Computed values

crystal & symmetry & case & theory & remark & work function Φ [eV] & observed \\
\hline
hcp Pb & P63/mmc & (0001) surface, 17.5 Å film & GGA-PBEsol & - & 3.86 & Pb (Fm-3m): work function 4.25 eV \\
hcp yttrium(10-10) slab & - & 6.2 Å thick film & r²SCAN & - & 3.32 & Y (hcp, P63/mmc): work function 3.1 eV (polycrystal) \\
tetragonal TiHfCN(110) slab & P4/mmm, no. 123 & 6.7 Å thick film & r²SCAN & - & 2.98 & - \\
trigonal TlGaSeTe & P-3m1, no. 164 & sheet, 3 layers thick & PBE+D3 & doubtful & 4.70 & - \\